Si4Ge3Sn (P3m1), B substituting for Si (next to 4 Si), 1 in 16 | DFT (PBEsol) | lattice constant a: 3.941 Å | lattice constant c: 13.11 Å | mean distance from the doped site to its 4 nearest neighbours: 2.128 Å | change in volume per atom: -2.924 %
InScO3 (P6_3/mmc, hexagonal) | MACE-MPA-0+D3(BJ) (machine-learned potential) | formation energy: -2.73 eV/atom
ZrTiP2Cl2, bismuth-for-titanium substitution (Bi_Ti) in a sheet, 1 in 6 | DFT (PBEsol) | substitution energy: 2.87 eV
WMoSe2Te2 (P3m1, trigonal), iodine-for-selenium substitution (I_Se) (next to 3 W), 1 in 8 | PBE+D3(BJ) | substitution energy: 1.37 eV
Mg3P2 (P-3m1) | DFT (PBEsol) | lattice constant a: 4.137 Å | lattice constant c: 6.481 Å | density: 2.332 g/cm³ | mean distance to the nearest neighbour: 2.579 Å | shortest distance between two atoms: 2.518 Å [lab value: Mg3P2 (anti-Mn2O3 type, Ia-3): density = 2.06 g/cm³ (298 K)]
α-sodium disulfide(10-10), 17.6 Å film | PBE0@PBE | ionization potential: 4.75 eV
SrTe2O6 (Cmcm, orthorhombic) | MACE-MPA-0 (machine-learned potential) | formation energy: -1.68 eV/atom
TiNbCo4 (F-43m, cubic), gold-for-cobalt substitution (Au_Co), 1 in 16 | DFT-LDA | lattice constant a: 6.604 Å | mean distance from the doped site to its 6 nearest neighbours: 2.440 Å | change in volume per atom: 3.121 %
FeSi-type RuGe(001), 7.2 Å film | DFT-LDA | work function: 4.93 eV
copper germanium selenide (Cu2GeSe3) (Cc, monoclinic), (010) facet, 17.9 Å film | r²SCAN+rVV10 | ionization potential: 4.93 eV
NiAg3 (P4/mmm), (110) surface, 8.0 Å film | DFT (PBE) (remark: doubtful: it includes the strain energy of another functional's geometry) | surface energy: 0.99 J/m2
NaMnSb (P4/nmm), (100) surface, 4.3 Å film | MACE-MPA-0 (machine-learned potential) (remark: not the ground state) | surface energy: 0.55 J/m2
ordered Hf0.5Zr0.5O2 (Pc, monoclinic) | DFT (PBEsol) | lattice constant a: 5.027 Å | lattice constant b: 5.230 Å | lattice constant c: 5.047 Å
monoclinic GaAlO3(100), 17.3 Å film | DFT-LDA | electron affinity: 3.76 eV
LiBiCl4 (C2/m, monoclinic), two-dimensional structure, 2 layers | hybrid DFT (HSE06) | computed band gap: 3.80 eV
Sc2InGaN4(110) (P4/mmm, tetragonal), 6.7 Å film | DFT-LDA | work function: 4.48 eV
silica (SiO2) (Pna2_1, orthorhombic), (010) facet, 10.6 Å film | DFT (PBE) | electron affinity: 4.24 eV [lab value: SiO2 (phase not stated): electron affinity = 0.9 eV]
TiNbRu4Al2 (R-3m), neutral Ru-on-Ti antisite, 32-atom cell, from the pure elements | r²SCAN+D3(BJ) | formation energy: 2.69 eV
ordered WS1.5Se0.5 (P3m1, trigonal), neutral tungsten vacancy (V_W) (next to 6 S), 24-atom cell | PBE+D3(BJ) | mean outward shift of the defect site's first shell of neighbours: 0.014 Å | largest shift of a host atom: 0.089 Å
AgInNI (C2) | DFT (PBE) | lattice constant a: 7.904 Å | lattice constant b: 12.86 Å | lattice constant c: 5.534 Å | density: 6.010 g/cm³ | mean distance to the nearest neighbour: 2.347 Å | mean distance from Ag to its 2 nearest neighbours: 2.181 Å
NbVC(11-20) (P3m1, trigonal), 6.0 Å film | DFT (PBEsol) | surface energy: 3.42 J/m2
GaS (R-3m), sheet, 1 layer | r²SCAN+D3(BJ) | computed smallest direct gap: 3.097 eV [lab value: GaS (3-layer polytype, R-3m): band gap = 2.55 eV (film, room-temperature photoluminescence)]
HfTiN2 (P4/mmm), (110) surface, 8.7 Å film | DFT (r2SCAN) (remark: doubtful: it includes the strain energy of another functional's geometry) | surface energy: 1.54 J/m2
fluorite-type barium fluoride, neutral fluorine vacancy (V_F), 24-atom cell, F-rich | SevenNet-0 (machine-learned potential) | formation energy: 5.22 eV